When the BiSrCsBr₆ (11-20) surface [P312, no. 149] (7.6 Å film) is calculated with HISS, the calculated lowest direct bandgap is 4.693 eV.
We ran HSE06 on the Sn₂BaO₃ (110) surface [C2/c, no. 15] (10.0 Å film) and found that its calculated lowest direct bandgap is 1.880 eV.
When the PtSrH₄ (001) surface [Immm, no. 71] (7.0 Å film) is calculated with WC, the calculated lowest direct bandgap is 2.003 eV.
When the MgSrH₄ (010) surface [Cmc2₁, no. 36] (6.6 Å film) is calculated with sX-LDA, the calculated lowest direct bandgap is 3.862 eV.
We ran HSE06 on BiLaO₂Se [P2₁/m, no. 11] and found that its calculated lowest direct bandgap is 3.399 eV.
We ran evGW0@r2SCAN on ordered MoS₀.₅Se₀.₅Te [C2/m, no. 12] and found that its calculated lowest direct bandgap is 1.562 eV.
When MgBa₂SO₆ [Fm-3m, no. 225] is calculated with LDA, the calculated lowest direct bandgap is 1.366 eV.
We ran HISS+SOC on the (101) surface of HgGa2Po4 [I-42m] (5.5 Å film) and found that its calculated lowest direct bandgap is 1.353 eV.
We ran sX-LDA on the LaNaSe₂ (11-20) surface [R-3m, no. 166] (13.0 Å film) and found that its calculated lowest direct bandgap is 2.269 eV.
We ran rMS-RPBEl on the SnAg₂SSe₂ (010) surface [Cmc2₁, no. 36] (7.2 Å film) and found that its calculated lowest direct bandgap is 0.970 eV.
When a two-dimensional (2D) nanosheet of TaNaBr₆ [C2/m, no. 12] (2 layers) is calculated with HSE06+D3, the calculated lowest direct bandgap is 3.021 eV.
We ran PBEsol on the vacancy-ordered double perovskite SnCs₂Br₆ (111) surface (18.7 Å film) and found that its calculated lowest direct bandgap is 1.421 eV.
We ran PBEsol on the (001) surface of InNbO4 [P2/c] (7.7 Å film) and found that its calculated lowest direct bandgap is 2.708 eV.
We ran HSE06 on the ordered Zr₀.₅Ti₀.₅O₂ (100) surface [P-42₁m, no. 113] (9.4 Å film) and found that its calculated lowest direct bandgap is 4.617 eV. In experiments on bulk Zr0.5Ti0.5O2 (alloy, Pbcn), the band gap is 3.65 eV (diffuse reflectance at room temperature).
We ran HISS+SOC on the Bi₂Ca₃NaH (010) surface [Immm, no. 71] (9.4 Å film) and found that its calculated lowest direct bandgap is 0.797 eV.
When InCdLiSe₃ [Cm, no. 8] is calculated with HSE06, the calculated lowest direct bandgap is 2.007 eV.